Calculated properties

Within r2SCAN, Ga₂Al₂N₃As (Cmm2) is found to have a volume of 13.4 Å³ per atom.

Within CAM-B3LYP, InGa2BAs4 (Pmm2) is found to have a volume of 21.4 Å³ per atom.

Ti₃Co₂Ir₃ (P6̄2m) (-1.2% strain applied along the [0001] axis) was studied in PBEsol, where its volume equals 13.4 Å³ per atom.

Within HSE06, L10 manganese aluminum (-2.4% biaxial strain parallel to (110)) (remark: doubtful) is found to have a volume of 14.7 Å³ per atom.

Within PBEsol, Lu4P3Sb (Cmmm) is found to have a volume of 21.8 Å³ per atom.

Ti₄AlC₂Se (P6̄m2) was studied in r2SCAN, where its volume equals 13.7 Å³ per atom.

ordered Sr₀.₅Ca₀.₅Sc₂O₄ (F4̄3m) (+0.75% biaxial strain parallel to (110)) was studied in PBEsol, where its volume equals 13.6 Å³ per atom.

Within GAM, RuCuAl₂ (Cmmm) is found to have a volume of 13.4 Å³ per atom.

ordered Ga₀.₅Al₀.₅As₀.₅Sb₀.₅ (Pmc2₁) was studied in PBEsol+D3(BJ), where its volume equals 25.0 Å³ per atom.

In the lab, Ca3AuN (Pm-3m) shows a volume of 22.42 Å³/atom (diffraction). Ca3AuN (Pm-3m) was studied in SOGGA, where its volume equals 21.7 Å³ per atom.

K₂RbIrH₆ (Fm3̄m) was studied in PBEsol, where its volume equals 15.0 Å³ per atom.

ordered Sc₀.₅Al₀.₅N (R3m) (+3% strain applied along the [0001] axis) was studied in PET-MAD-S 1.6 (machine-learned potential), where its volume equals 12.6 Å³ per atom.

Within GFN1-xTB (tight binding), SnSi₂ (I4̄m2) (-2% biaxial strain parallel to (001)) is found to have a volume of 24.7 Å³ per atom.

TiTa₃Si₂ (Fmm2) (+1% biaxial strain parallel to (001)) was studied in PET-OMat-S (machine-learned potential), where its volume equals 16.2 Å³ per atom.

Within r2SCAN, Cd₃Al₃Bi₃SeS₂ (Cm) is found to have a volume of 29.2 Å³ per atom.

ordered Cd₀.₄Zn₀.₆O (I4̄m2) was studied in PET-OMat-S (machine-learned potential), where its volume equals 14.1 Å³ per atom.

Within LDA, Nb₂TaMo (Pmmm) is found to have a volume of 16.5 Å³ per atom.

As measured, unstrained Ag3Sn (Pmmn) has a volume of 18.49 Å³/atom (diffraction). Within r2SCAN, ε-Ag3Sn (Pmmn) (+0.75% uniaxial strain along [010]) is found to have a volume of 18.9 Å³ per atom.

Within PET-OMat-S (machine-learned potential), Ga₂S₂Se (Cc) (-3% biaxial strain parallel to (001)) is found to have a volume of 23.2 Å³ per atom.

ordered PbS₀.₅Te₀.₅ (I4̄2d) was studied in optPBE-vdW, where its volume equals 42.6 Å³ per atom.

Within MACE-MPA-0 (machine-learned potential), Mg₃Zn₃S₂Se₄ (Cm) (+2% strain applied along the [010] axis) is found to have a volume of 24.4 Å³ per atom.

Experimentally, unstrained NbCr2 (Fd-3m) has a volume of 14.13 Å³/atom (diffraction). Within PET-OMat-S (machine-learned potential), C15 NbCr₂ (Fd3̄m) (-1.2% strain applied along the [110] axis) is found to have a volume of 14.0 Å³ per atom.

Ga5N2P2As (Imm2) was studied in LDA, where its volume equals 16.3 Å³ per atom.

Within r2SCAN, BeCd₂ZnTe₄ (R3m) (+3% biaxial strain parallel to (0001)) is found to have a volume of 31.6 Å³ per atom.